First-principles data

At the r2SCAN+U level, Mg3WO6 in P21/c shows a shear modulus G of 67 GPa and an E of 176 GPa.

According to HSE06, Ti2O3F2 in C2 has a calculated smallest direct gap of 4.29 eV.

According to r2SCAN, scheelite-type CrSrO4 has a volume of 14 Å³/atom. In experiments on CrSrO4 (P21/c), the volume is 14.26 Å³/atom (diffraction).

At the r2SCAN+U level, VNb4O5 in R-3m shows an incompressibility of 206 GPa.

At the HSEsol level, CsSi8H in P21/m shows an E_form of 0.0 eV/atom.

At the r2SCAN+rVV10 level, ordered SnSe0.75S0.25 in Pm shows a shear modulus G of 20 GPa and an E of 50 GPa.

At the r2SCAN level, C49-TiSi2 shows a crystal density of 4.07 g/cc, an energy above the convex hull of competing phases of -16 meV per atom, an E_coh per atom of 5.22 eV/atom and a D(EF) of 0.24 per eV per atom. Measurements on it find a density of 3.85 g/cm³ (C49, X-ray).

At the r2SCAN, for the best-conducting or the mean polarisation level, Ti4ON3 in Pm-3m shows an energy of the lowest-lying plasmon mode for the most conducting or the mean polarization of 3.18 eV.